First-principles data

Task: estimate the DFT-PBE result for an atomically thin sheet of AlIn4GaTe3Se3 (in-plane strain: +1.5%, biaxial).
Answer: computed smallest direct gap 1.344 eV

Task: estimate the MACE-MPA-0 (machine-learned potential) result for CoPd [P-6m2, #187].
Answer: volume 13.4 Å³/atom

Q: What does DFT-PBEsol give for rock-salt rubidium bromide (-3% axial strain in the [001] direction)?
A: The density is 3.479 g/cm³, the mean distance to the nearest neighbour is 3.329 Å, the shortest distance from Rb to its first shell of neighbours is 3.329 Å, the longest distance from Rb to its first shell of neighbours is 3.443 Å and the mean transverse strain is 0.346 %.
In the lab, unstrained RbBr (cubic, Fm-3m) shows a density of 3.35 g/cm³ (298 K).

Task: estimate the MACE-MPA-0 (machine-learned potential) result for ordered SnSe0.25Te0.75 [P4/mmm, #123].
Answer: formation energy -0.33 eV/atom

Task: estimate the PET-OMat-S (machine-learned potential) result for CoNi2Si6 [P-3m1, #164] (biaxial ε_∥ = -4.5%, (0001) plane).
Answer: energy relative to the unstrained cell 43.47 meV/atom and mean in-plane stress, positive in tension -12.96 GPa

Q: What does DFT-PBEsol give for In2GaAlN4 [Cm, #8] (biaxial ε_∥ = +1.6%, (001) plane)?
A: The longest distance from N to its first shell of neighbours is 2.193 Å and the strain normal to the (001) plane is -1.420 %.

Task: estimate the DFT (LDA) result for ordered WS0.75Se1.25 [P3m1, #156] (biaxial ε_∥ = +2%, (0001) plane).
Answer: electron effective mass 0.48 m_e

Task: estimate the MACE-MPA-0 (machine-learned potential) result for lithium orthoantimonate (Li3SbO4) [Pmn21, #31].
Answer: volume 12.1 Å³/atom
Measurements on Li3SbO4 (P2/c) find a volume of 9.49 Å³/atom (293 K, diffraction).

Q: What does DFT (LDA) give for tetragonal indium(III) sulfide?
A: The lattice constant a is 7.567 Å, the lattice constant c is 32.21 Å, the density is 4.694 g/cm³, the mean distance to the nearest neighbour is 2.494 Å, the shortest distance from In to its first shell of neighbours is 2.456 Å and the longest distance from In to its first shell of neighbours is 2.669 Å.
Experimentally, it has a = 7.607, c = 32.301 Å (80 K, high-resolution powder XRD) and a density of 4.63 g/cm³ (β, 300 K).

Q: What does WC give for CsKHfF6 [P3m1, #156]?
A: The elastic constant C33 is 37.76 GPa and the elastic constant C44 is 9.24 GPa.

Q: What does rigid-ion Morse (force field) give for magnesium metagermanate (MgGeO3) [R32, #155]?
A: The bulk modulus is 197 GPa.
Experimentally, MgGeO3 (ilmenite, R-3) has a bulk modulus of 195 GPa (diamond-anvil powder XRD).

Task: estimate the DFT-r2SCAN result for PtMn [R-3m, #166] (remark: not the ground state).
Answer: volume 15.1 Å³/atom
Experimentally, PtMn (P4/mmm) has a volume of 14.66 Å³/atom (diffraction).

Task: estimate the DFT-PBEsol result for Au3Ag5 [Pm, #6] (-2% axial strain in the [100] direction).
Answer: lattice constant a 6.718 Å, lattice constant b 2.882 Å, lattice constant c 6.914 Å, density 14.03 g/cm³, mean distance to the nearest neighbour 2.836 Å and shortest distance from Au to its first shell of neighbours 2.825 Å

Task: estimate the PET-OMAD-S (machine-learned potential) result for SnGeSeTe [P4/mmm, #123].
Answer: formation energy -0.19 eV/atom

Q: What does PET-OMAD-S (machine-learned potential) give for SiAl2 [P-3m1, #164]?
A: The formation energy is 0.12 eV/atom.

Q: What does vdW-DF-cx give for LaAlSi2O7 [C2, #5] (remark: doubtful: it includes the strain energy of another functional's geometry)?
A: The formation energy is -3.08 eV/atom.

Task: estimate the DFT-PBEsol result for Pb3CdSe4 [R-3m, #166].
Answer: computed band gap 0.33 eV

Task: estimate the PET-OMat-S+D3(BJ) (machine-learned potential) result for CuBiSCl2 [Cmcm, #63].
Answer: volume 21.2 Å³/atom
Experimentally, it has a volume of 21.81 Å³/atom (diffraction).

Task: estimate the SCAN result for MnP-type PdSi [Pnma].
Answer: computed band gap 0.00 eV
In experiments on it, the band gap is 0 eV (B31, a metal, no gap).

Q: What does PET-OMat-S (machine-learned potential) give for MgCd5S6 [P3m1, #156]?
A: The formation energy is -0.78 eV/atom.

Task: estimate the HSE06@PBE result for Al2AsSb [R3m] (-1.6% biaxial strain in the (0001) plane).
Answer: computed smallest direct gap 1.046 eV

Task: estimate the PET-OMat-S (machine-learned potential) result for Pd5B [I4/mmm].
Answer: volume 14.3 Å³/atom

Task: estimate the DFT-PBEsol result for high-temperature hexagonal cesium trichlorocuprate(II).
Answer: density of states within about 0.2 eV of the Fermi level 0.875 states/eV per atom, spin polarisation near the Fermi level -93.78 % and largest spin moment on one atom 0.478 μB
When CsCuCl3 (phase not stated) is measured, the ordered moment is 0.58 μB (for Cu, 4.2 K, neutron diffraction).

Q: What does PW91 give for GeSi2O6 [C222, #21] (at 9 GPa)?
A: The computed smallest direct gap is 4.962 eV.

Task: estimate the HSE06@PBE result for RbCa4AsO3 [P-6m2] (-0.8% uniaxial strain along [0001]).
Answer: computed band gap 2.07 eV

Q: What does DFT-r2SCAN give for BaCr4O9 [P-6c2]?
A: The magnetic moment is 0.57 μB/atom.

Q: What does RPBE give for Co2IrSi6 [Immm]?
A: The density of states within about 0.2 eV of the Fermi level is 0.353 states/eV per atom.

Q: What does DFT (LDA) give for ordered Hg0.375Zn0.625S [Pm, #6]?
A: The formation energy is -0.62 eV/atom.

Task: estimate the PBE+D3(BJ) result for Mo4SSe4Te3 [P3m1, #156] (+3% biaxial strain parallel to (0001), zero out-of-plane strain).
Answer: energy relative to the unstrained cell 22.40 meV/atom and mean in-plane stress, positive in tension 5.367 GPa

Task: estimate the DFT (LDA) result for Bi2Sb2S3Te3 [Cm, #8].
Answer: hole mass (harmonic mean over directions) 0.153 m_e

Task: estimate the DFT (LDA) result for tantalum metal (Ta) [I4/mmm, #139].
Answer: volume 17.6 Å³/atom
Experimentally, Ta (P-421m) has a volume of 18.44 Å³/atom (295 K, diffraction).

Q: What does DFT-PBEsol give for tungsten trisulphide (WS3) [Cmce, #64]?
A: The density is 4.747 g/cm³, the mean distance to the nearest neighbour is 2.202 Å, the lattice constant a is 8.216 Å, the lattice constant b is 11.71 Å, the lattice constant c is 8.143 Å and the mean distance from the S site to its first shell of neighbours is 2.515 Å.